Computed values

half-Heusler IrMnSb in F-43m, -1.2% uniaxial strain along [001] / MACE-MPA-0 (machine-learned potential) / mean atomic volume 19.0 Å^3/atom
GdLuO3 in #156 / DFT (PBEsol) / mean atomic volume 13.0 Å^3/atom
NbPb2YO6 in #38 / MACE-MPA-0 (machine-learned potential) / mean atomic volume 16.5 Å^3/atom
Sn2SSe in #25, biaxially strained by -1% in the (001) plane / CHGNet 0.3.0 (machine-learned potential) / mean atomic volume 26.4 Å^3/atom
LuScO3 in #156, biaxially strained by +1.6% in the (0001) plane / DFT (PBEsol) / mean atomic volume 11.7 Å^3/atom
MoSeTe in #187 / PBE+D3(BJ) / mean atomic volume 21.8 Å^3/atom
hexagonal DyH3O3 in P63/m / PET-OMat-S (machine-learned potential) / mean atomic volume 8.8 Å^3/atom [observed: volume 8.74 Å³/atom (diffraction)]
NaLiClBr in #160, biaxially strained by -1.5% in the (0001) plane / DFT (PBE) / mean atomic volume 21.6 Å^3/atom
quartz (silica) in #154, biaxially strained by -1% in the (0001) plane / BKS (force field) / mean atomic volume 12.5 Å^3/atom [observed: unstrained SiO2 (P3121): volume 12.58 Å³/atom (diffraction)]
W in Im-3m / WC / mean atomic volume 15.8 Å^3/atom [observed: volume 15.85 Å³/atom (diffraction)]
BAs in P63/mmc / DFT (PBEsol) / mean atomic volume 12.2 Å^3/atom [observed: BAs (F-43m): volume 13.63 Å³/atom (diffraction)]
MnHfSr2O6 in #123, uniaxially strained by -2% along [001] / PET-OMat-S (machine-learned potential) (remark: not the ground state) / mean atomic volume 12.9 Å^3/atom
NbZrSiGe in #25 / DFT-LDA / mean atomic volume 16.7 Å^3/atom
LiNaSb2F12 in #166, biaxially strained by -0.8% in the (10-10) plane / RPBE / mean atomic volume 18.6 Å^3/atom
NiPdIr2Ge4 in #6 / DFT (PBEsol) / mean atomic volume 15.0 Å^3/atom
Ru2TaTi in #123 / DFT (PBE) / mean atomic volume 15.3 Å^3/atom